With DFT (PBEsol), we obtain for Li1 O6 Rb1 Ta2 in Pmm2, No. 25 (+2% uniaxial strain along [100]) a V/N of 12.9 A^3/atom.
With PET-OMat-S (machine-learned potential), we obtain for Ba1 Hf2 O6 Sr1 in P4/mmm, No. 123 a V/N of 14.5 A^3/atom.
With r2SCAN meta-GGA, we obtain for dhcp Al in P6₃/mmc, No. 194 (at 1.5 GPa) a V/N of 15.7 A^3/atom. Measurements on Al (Fm-3m) at ambient pressure find a volume of 16.60 Å³/atom (diffraction).
Calculations on Ag3 Ni3 Sn2 in Pm, No. 6 (+3.6% biaxial strain in the (001) plane, other dimensions held) with DFT (PBEsol) yield a DOS near EF (about ±0.2 eV) of 0.539 states/eV per atom.
With DFT (PBE), we obtain for antiperovskite Sc₃InN in Pm3̄m, No. 221 a minimum optical phonon frequency ω_min at the Γ point (imaginary modes negative) of 147.3 cm-1.
With GW (G0W0 from PBE), we obtain for β-quartz SiO₂ (+2% biaxial strain in the (0001) plane) a calculated direct band gap of 8.839 eV. As measured, unstrained SiO2 (P42/mnm) has an optical gap of 8.75 eV (single crystal, 290 K, optical absorption threshold).
With PET-OMAD-S (machine-learned potential), we obtain for Al1 Sb1 V6 in Pm3̄, No. 200 a V/N of 14.0 A^3/atom.
With DFT (PBE), we obtain for a 2D form of ordered GaSe₀.₅S₀.₅ (+2% uniaxial strain along a shortest lattice vector) a strain energy of 2.311 meV per atom, an in-plane uniaxial stress (+ tensile, − compressive) of 1.327 N/m and a reciprocal of the direction-averaged inverse hole effective mass of 3.150 m_e.
Calculations on Ni1 Pd1 Si2 in Pmn2₁, No. 31 (+2% uniaxial strain along [001]) with DFT-LDA yield a V/N of 13.1 A^3/atom.
Calculations on spinel MgNi₂O₄ (no spin) with DFT (PBEsol) (remark: doubtful) yield a DOS near EF (about ±0.4 eV) of 0.886 states/eV per atom.
With rev-vdW-DF2, we obtain for Al1 B1 N2 in Cm, No. 8 (at 4 GPa) a cell parameter a of 13.06 Å, a cell length b of 2.693 Å, a c-axis length of 7.674 Å, a ρ_calc of 2.824 g/cc, a mean distance to the closest neighbouring atom of 1.567 Å and a shortest B–X distance (X in the first shell) of 1.440 Å.
With DFT (PBEsol), we obtain for Si3GeO8 in P2 a V/N of 8.0 A^3/atom.
Calculations on ordered In₀.₅Ga₀.₅Se in P6₃mc, No. 186 with DFT-LDA (remark: without LO-TO splitting) yield a highest-frequency Γ mode without LO–TO splitting of 277 cm-1.
With r2SCAN meta-GGA, we obtain for Cl6 Mo1 Rb2 in Fm3̄m, No. 225 a minimum optical phonon frequency ω_min at the Γ point (imaginary modes negative) of 44.39 cm-1.
Calculations on In1 O3 Sc1 in R3c, No. 161 (at 9 GPa) with HSE06 hybrid DFT yield a calculated direct band gap of 4.727 eV.
With rev-vdW-DF2, we obtain for WMo3Se4Te4 in Pm a CBM effective mass of 0.55 m_e.
With DFT (PBEsol), we obtain for BiRuFe2O6 in R3 a V/N of 11.3 A^3/atom.
Calculations on Al3 As1 Bi1 Sb1 in P3m1, No. 156 with r2SCAN meta-GGA yield an elastic stiffness c33 of 116.0 GPa, an elastic stiffness c44 of 28.83 GPa, a Poisson's ratio (Voigt–Reuss–Hill average) of 0.256, a longitudinal sound velocity vl (polycrystalline) of 4.562 km s⁻¹, a polycrystalline shear wave velocity of 2.614 km s⁻¹ and a Debye temperature from elastic constants of 284.6 K.
Calculations on a 2D form of Si with r2SCAN meta-GGA (remark: without LO-TO splitting) yield a highest-frequency Γ mode without LO–TO splitting of 602 cm-1.
Calculations on Mo1 Se1 Te1 in R3m, No. 160 (+4.5% shear strain between [1-100] and [0001]) with PBE+D3(BJ) yield a minimum optical phonon frequency ω_min at the Γ point (imaginary modes negative) of 137.4 cm-1, an average ε∞ of 16.85 and a long-wavelength index of refraction (isotropic average) of 4.105.
With PET-MAD-S 1.6 (machine-learned potential), we obtain for tetragonal PbTiO₃ in P4mm, No. 99 (-0.8% biaxial strain in the (110) plane) a V/N of 12.9 A^3/atom. Experimentally, unstrained PbTiO3 (P4mm) has a volume of 12.67 Å³/atom (158 K, diffraction).
With HSE06@PBE, we obtain for monoclinic Ga₂O₃ (+2% uniaxial strain along [010], other dimensions held) a calculated electronic band gap of 3.45 eV. Measurements on unstrained Ga2O3 (C2/m) find a band gap of 4.9 eV (bulk).
Calculations on Au1 Ba1 Gd1 Si3 in Fddd, No. 70 with PBE+U yield a net magnetization of 1.25 μ_B/atom.
Calculations on SnMoSe2S2 in P-6m2 with PBE+D3(BJ) yield a V/N of 20.6 A^3/atom.
With DFT (PBEsol), we obtain for F4 Fe1 Ni1 in Cmmm, No. 65 a net magnetization of 1.00 μ_B/atom.
Calculations on N3 Nb1 Ta2 in P6̄m2, No. 187 with DFT (PBEsol) yield a ρ_calc of 12.91 g/cc and a mean distance to the closest neighbouring atom of 2.214 Å.
With PET-OMat-S (machine-learned potential), we obtain for InAl11 in Amm2 a minimum optical phonon frequency ω_min at the Γ point (imaginary modes negative) of 36.26 cm-1.
Calculations on Ag2 Ba1 O5 Y1 in P4/mmm, No. 123 with DFT (PBE) yield a DOS near EF (about ±0.2 eV) of 0.378 states/eV per atom.
Calculations on Ge1 Ti1 in F4̄3m, No. 216 with PET-MAD-S 1.6 (machine-learned potential) (remark: without LO-TO splitting) yield a highest-frequency Γ mode without LO–TO splitting of 254 cm-1.
With DFT (PBEsol), we obtain for Cu2 In1 O4 Sc1 in P2/m, No. 10 a ΔEf of -1.79 eV atom⁻¹.
Calculations on GeHf3O8 in C2 (+3.38% shear strain between [001] and [010]) with WC yield a CBM effective mass of 0.81 m_e.
Calculations on Cr1 Se1 in P6₃/mmc, No. 194 with DFT (PBEsol) yield a net magnetization of 0.00 μ_B/atom.